[PBE] W2Ag (space group Fmmm): density of states within about 0.2 eV of the Fermi energy = 0.726 states/eV per atom, mean magnitude of the group velocity on the Fermi surface = 4.974 10⁵ m/s
[PBEsol] HfGeTi2O8 (space group I-4m2) (remark: doubtful): electron band mass = 0.87 m0
[r2SCAN] CdSb (space group Pbca): volume = 29.4 A^3/atom; vs expt.: volume = 28.46 Å³/atom (diffraction)
[LDA] PbAl2HfO6 (space group P-3m1), (11-20) surface, 7.0 Å film: EA = 3.19 eV
[PBEsol] SnSi5C6 (space group P3m1), Li_i^× defect, simulation box of 48 atoms (remark: doubtful): calculated maximum bandgap in the neighbourhood of the Fermi energy = 0.782 eV
[r²SCAN+D3(BJ)] ordered MoS1.25Se0.25Te0.5 (space group Cm), free-standing 2D crystal, layer count 1: average nearest-neighbour interatomic distance = 2.460 angstrom, vertical height h between the lowest and highest atoms = 3.615 angstrom, length of lattice vector a = 3.277 angstrom, lattice constant b = 11.29 angstrom
[PBE+D3(BJ)] ordered In0.75Ga0.25Se (space group P3m1), S_Se defect (site 4 of 4), 1/16 substitution: substitution energy E_sub = -0.26 eV
[rVV10] wurtzite AlN(10-10) surface (space group P6_3mc), t_film = 13.5 Å: EA = 3.19 eV; vs expt.: AlN (wurtzite, P63mc): electron affinity = 1.9 eV (298 K)
[r2SCAN] fcc Ag: volume = 17.3 A^3/atom; vs expt.: volume = 17.06 Å³/atom (diffraction)
[PBE] diamond-cubic Ge(001) surface (space group Fd-3m), H-passivated thin film, t = 4.3 Å: ionization energy = 5.47 eV
[WC] PtCoO2 (space group R-3m), Ag_Co defect, 1/7 substitution: density of states within about 0.4 eV of the Fermi energy = 0.441 states/eV per atom, spin polarisation near the Fermi level = -7.07 %, total spin moment ms of the cell = 1.661 Bohr magnetons, largest single-site spin moment (m_max) = 0.434 Bohr magnetons
[PET-OMat-S (machine-learned potential)] monoclinic CoGe (space group C2/m): volume = 13.4 A^3/atom
[LDA] In3P2As (space group P-3m1), Cd_In defect (next to 3 As and 3 P), 16.7% Cd substitution: density of states within about 0.4 eV of the Fermi energy = 0.491 states/eV per atom
[PBEsol] HfSiC2 (space group P3m1), Ga substituting for Si (site 2 of 2), 1 in 8 (remark: doubtful: the moment doesn't fit the electron count, so bands are partly filled on this k-mesh): calculated maximum bandgap in the neighbourhood of the Fermi energy = 0.727 eV, calculated occupied-unoccupied gap = 0.000 eV
[PBE] TiMoCoAl5 (space group P4/mmm), V_Ti^× defect, 32-atom simulation cell, with respect to the elemental phases: E_f = 2.17 eV
[LDA] antifluorite Na2O(111) surface, t_film = 9.6 Å (remark: doubtful: it includes the strain energy of another functional's geometry): γ_surf = 0.48 J/m^2
[PBEsol] β′-MoO3 (space group P21/c), N substituting for O (site 6 of 6), 1 in 24: substitution energy E_sub = 4.69 eV
[PBE] VPtSi(110) surface (space group F-43m), t_film = 4.1 Å: E_vac − EF = 4.54 eV
[PBE+U] ordered SrHf0.5Ti0.5O3(100) surface (space group I4/m), t_film = 5.7 Å (remark: doubtful: it includes the strain energy of another functional's geometry): γ_surf = 1.08 J/m^2
[PBEsol] Ni2Zn2SbAs (space group P4mm), P substituting for As, 1 in 4: substitution energy E_sub = -0.07 eV
[PBE] BeAl2O4 (space group P2_1/m): volume = 10.6 A^3/atom; vs expt.: BeAl2O4 (Pnma): volume = 8.14 Å³/atom (diffraction)
[rVV10] CdAsSe3 (space group R-3): volume = 26.6 A^3/atom
[SevenNet-l3i5 (machine-learned potential)] Zn3SiO5 (space group P4/nmm): volume = 11.0 A^3/atom
[PBE] zincblende AlAs (space group F-43m), As_Al^× defect, 32-atom supercell, As-rich conditions: E_f = 1.23 eV